First-principles data

compound	space group	case	experiment	functional	remark	result
NiCu2O4	No. 74	(001)-plane biaxial strain: -1%	-	PW91	-	theoretical band gap 0.0 eV
Nb4CN3	No. 65	-	-	SevenNet-0 (machine-learned potential)	-	bulk modulus 282 GPa
BiAuSe2	No. 156	-	-	DFT (PBEsol)	-	lattice constant a 4.318 Å; lattice constant c 7.103 Å; density 8.163 g/cm³; mean distance to the nearest neighbour 2.698 Å
YLuAl2O6	I-42m	at 15 GPa	-	DFT (PBE)	-	lattice constant a 5.089 Å; lattice constant c 7.321 Å; density 7.249 g/cm³; mean distance to the nearest neighbour 1.929 Å; shortest distance from Al to its first shell of neighbours 1.830 Å; longest distance from Al to its first shell of neighbours 1.855 Å
Sb2SeTe2	-	2D sheet	-	r2SCAN meta-GGA	doubtful	ionization potential 5.6 eV
ZnAg	No. 123	-	ZnAg (Pm-3m): volume 15.72 Å³/atom (diffraction)	r2SCAN meta-GGA	-	volume 15 Å³/atom
Al2Ga4P5As	No. 8	-	-	RPBE	-	volume 22 Å³/atom
YCI	-	2D sheet	-	DFT (PBEsol)	-	lattice constant a 3.835 Å; lattice constant b 7.171 Å; mean distance to the nearest neighbour 2.238 Å; height between the outermost atoms 6.911 Å; shortest distance from C to its first shell of neighbours 1.327 Å; longest distance from C to its first shell of neighbours 1.327 Å
MnO	No. 166	-	-	PBE+U	-	magnetic moment 0.0 μB/atom
NbBiLi2O6	No. 38	-3% uniaxial deformation along [010]	-	LAK	doubtful	electron effective mass 0.70 m_e
ordered Ge0.5Sn0.5O2	No. 65	-	-	DFT (PBE)	-	volume 11 Å³/atom
LiCaSb	P4/nmm	+3% biaxial strain in the (001) plane	-	HSE06 hybrid DFT	-	theoretical band gap 1.5 eV